C2H8CdCl2N4S2 (Pmn21): calculated and measured properties

Volume: calculated: r²SCAN+rVV10 12.39 Å³/atom | experiment: 13.00 Å³/atom (293 K, diffraction); 13.12 Å³/atom (293 K, diffraction)